How well do first-principles methods describe C10H10N4 (P-1)?

Volume: calculated: r²SCAN+rVV10 8.78 Å³/atom | expt.: 9.26 Å³/atom (203 K, diffraction)